Calculated properties

| Formula | Symmetry | Case | Functional | Remark | Top optical phonon [cm⁻¹] | measured |
|---|---|---|---|---|---|---|
| ordered TiSe0.5S0.5 | Imma | - | PET-OMat-S (machine-learned potential) | without LO-TO splitting | 321 | - |
| MnSn | P213 | - | r2SCAN meta-GGA | without LO-TO splitting | 187 | - |
| SnGe5C2 | Cmm2 | at 4 GPa | PET-OMat-S (machine-learned potential) | without LO-TO splitting | 537 | - |
| Ca1 Cd1 O6 Sn2 | Imm2 | - | r2SCAN meta-GGA | without LO-TO splitting | 743 | - |
| La1 N1 O2 Sc2 | P-3m1 | - | HISS | without LO-TO splitting | 600 | - |
| ZnLaScCd | I-4m2 | on the lattice of MgLaScCd | PET-OMat-S (machine-learned potential) | without LO-TO splitting | 121 | - |
| WNi3In2 | P4/mmm | - | DFT (PBEsol) | without LO-TO splitting | 220 | - |
| Ag2 Ge1 Mg1 Te4 | I-4 | - | DFT (PBEsol) | without LO-TO splitting | 247 | - |
| Bi2 Mg4 Rb1 Sb1 | P4/mmm | - | r2SCAN meta-GGA | without LO-TO splitting | 268 | - |
| As1 La1 P1 Rh2 | I4mm | - | DFT (PBEsol) | without LO-TO splitting | 324 | - |
| BeAg2TiSe4 | I-4 | at 1 GPa | HSE06 hybrid DFT | without LO-TO splitting | 460 | - |
| BaLaAgS2Se | Cmcm | - | PET-MAD-S 1.6 (machine-learned potential) | without LO-TO splitting | 248 | - |
| Hf1 In1 Ir1 Rh1 | I-4m2 | - | MACE-MPA-0 (machine-learned potential) | without LO-TO splitting | 179 | - |
| Al3 Co4 La1 | R-3m | - | r2SCAN meta-GGA | without LO-TO splitting | 400 | - |
| cubic Laves phase TaCr2 | - | -2% uniaxial strain along [111] | r2SCAN meta-GGA | without LO-TO splitting | 421 | - |
| Al3 Ni2 | Cmmm | - | r2SCAN meta-GGA | without LO-TO splitting | 375 | - |
| Al3 Mo1 Ru4 | P4/mmm | - | DFT (PBEsol) | without LO-TO splitting | 373 | - |
| Al1 Zr2 | P-62m | - | PET-MAD-S 1.6 (machine-learned potential) | without LO-TO splitting | 313 | - |
| B2 Fe1 Mn3 | Fmm2 | -1% biaxial strain in the (001) plane | PET-OMat-S (machine-learned potential) | without LO-TO splitting | 613 | - |
| In3Ga2N5 | I-4m2 | - | r2SCAN meta-GGA | without LO-TO splitting | 647 | - |
| Au4 Hf1 | I4/m | - | BEEF-vdW | without LO-TO splitting | 130 | - |
| Ge1 P1 Ta1 | P4/nmm | - | PET-MAD-S 1.6 (machine-learned potential) | without LO-TO splitting | 342 | - |
| 1T-NbTe2 | P-3m1 | +2.25% uniaxial strain along [11-20] | rVV10 | without LO-TO splitting | 240 | unstrained NbTe2 (monoclinic distorted 1T, C2/m): highest zone-centre phonon 254.1 cm⁻¹ (Raman spectroscopy) |
| H1 Ta1 Te2 | R3m | - | HSE06+D3 | without LO-TO splitting | 1012 | - |